First-principles data

SnLa4AsTe2 (space group No. 10) by BEEF-vdW -> volume 34.1 Å3/atom
GaCoRuTa (space group No. 215) by MACE-MPA-0 (machine-learned potential) -> volume 14.0 Å3/atom
Co5Mg2O7 (space group No. 44) by rigid-ion Morse (force field) -> volume 12.0 Å3/atom
Mn4WTi5 (space group No. 123), P = 8 GPa by DFT-PBEsol -> volume 12.8 Å3/atom
Ga2RuHf6 (space group No. 189), P = 8 GPa by DFT-PBEsol -> volume 18.2 Å3/atom
Bi4STe5 (space group Cm) by r²SCAN+D3(BJ) -> volume 33.6 Å3/atom
C10H10Cl4N2Pt (space group C2/m) by HSE06+D3(BJ) -> volume 11.5 Å3/atom; vs experiment: volume 11.74 Å³/atom (173 K, diffraction)
GeSiO4 (space group P-421m), +1.6% biaxial strain in the (001) plane by DFT-r2SCAN -> volume 8.8 Å3/atom
moganite (SiO2) by DFT-r2SCAN -> volume 12.6 Å3/atom; vs experiment: volume 12.67 Å³/atom (298 K, diffraction)
Ti2NbSiGe5 (space group C2) by DFT-r2SCAN -> volume 15.6 Å3/atom
C12H14Cl4N4O2Pt (space group P-1) by r²SCAN+D3(BJ) -> volume 10.9 Å3/atom; vs experiment: volume 11.25 Å³/atom (173 K, diffraction)
InHg2CuS4 (space group No. 8), -2.4% isotropic strain within the (100) plane by DFT-r2SCAN -> volume 22.9 Å3/atom
orthorhombic CsPbBr3 (space group Pnma) by DFT-r2SCAN -> volume 38.5 Å3/atom; vs experiment: volume 39.66 Å³/atom (293 K, diffraction)
MgAgCd2Te4 (space group Ama2) by DFT-HSE06 -> volume 34.0 Å3/atom
Pt8Nb (space group No. 139) by GFN1-xTB (tight binding) -> volume 16.9 Å3/atom
FeS (space group P-6m2) by DFT (LDA) (remark: not the ground state) -> volume 12.1 Å3/atom; vs experiment: FeS (P-62c): volume 15.10 Å³/atom (diffraction)
AsO2 (space group No. 53), P = 4.5 GPa by vdW-DF-C09 -> volume 12.8 Å3/atom; vs experiment: AsO2 (Pnma) at ambient pressure: volume 13.63 Å³/atom (diffraction)
Ni2HfSi2 (space group No. 139), under uniaxial strain of +0.75% in the [100] direction by PET-OMat-S (machine-learned potential) -> volume 13.6 Å3/atom
SnHg3S4 (space group P-43m), +2% biaxial strain in the (001) plane by DFT-PBEsol -> volume 27.2 Å3/atom
RuLiSe3 (space group No. 148) by vdW-DF3-opt2 -> volume 19.5 Å3/atom
In6N4PAs (space group No. 156), +2% isotropic strain within the (0001) plane by DFT-r2SCAN -> volume 19.4 Å3/atom
L12 Ni3Sn (space group Pm-3m), +1% biaxial strain in the (001) plane by DFT-r2SCAN -> volume 12.7 Å3/atom; vs experiment: unstrained Ni3Sn (Pm-3m): volume 13.03 Å³/atom (diffraction)
ordered SrSn0.75Si0.25 (space group No. 25), under uniaxial strain of +3% in the [001] direction by DFT-PBEsol -> volume 32.6 Å3/atom
AlAu2Pd3 (space group No. 65), -1% isotropic strain within the (001) plane by PET-OMat-S (machine-learned potential) -> volume 15.9 Å3/atom
AmOCl (space group No. 129), under uniaxial strain of +2.25% in the [110] direction by DFT-HSE06 -> volume 18.5 Å3/atom; vs experiment: unstrained AmOCl (P4/nmm): volume 18.08 Å³/atom (diffraction)
PtHf3 (space group No. 223) by DFT-PBEsol -> volume 18.9 Å3/atom
Al3Mo2 (space group No. 139) by DFT-r2SCAN -> volume 15.3 Å3/atom
TiCu2Al (space group P4/mmm) by EAM (force field) (remark: doubtful: it relaxed to a cell whose proportions differ from the given one's by over 8%) -> volume 14.7 Å3/atom; vs experiment: TiCu2Al (Fm-3m): volume 13.66 Å³/atom (diffraction)
CO2 (space group No. 60), P = 4 GPa by r²SCAN+D4 -> volume 11.5 Å3/atom; vs experiment: CO2 (Pa-3) at ambient pressure: volume 14.82 Å³/atom (150 K, diffraction)
RuCr8 (space group No. 139), +3% isotropic strain within the (001) plane by DFT-PBEsol -> volume 11.9 Å3/atom
AuAsSe4 (space group No. 15) by DFT-PBEsol -> volume 26.4 Å3/atom
GaCr2VB4 (space group No. 47) by SevenNet-l3i5 (machine-learned potential) -> volume 9.1 Å3/atom